Computed values

Crystal; Symmetry; Case; Functional; Mean atomic volume [Å^3/atom]; experiment
Ga2TeS; R-3m, #166; -; vdW-DF-cx; 21.8; -
Ga2PAs; Cm, #8; -; GFN1-xTB (tight binding); 23.2; -
GeSiO4; P321, #150; -1% biaxial strain parallel to (0001); PET-OMat-S (machine-learned potential); 16.9; -
TaCo2Al; P4/mmm, #123; (001)-layered antiferromagnetic order; PBEsol; 12.7; -
InNaO; P4/mmm, #123; +2% biaxial strain parallel to (001); rev-vdW-DF2; 17.9; -
CrB3P; P2_1/c, #14; -; PBE; 9.1; -
CdCl2-type nickel dichloride; -; at 3 gigapascals; PBE+D3(BJ); 18.0; NiCl2 (R-3m) at ambient pressure: volume = 20.31 Å³/atom (diffraction)
GeSi7C8; P3m1, #156; +1% uniaxial deformation along [0001]; GFN1-xTB (tight binding); 11.5; -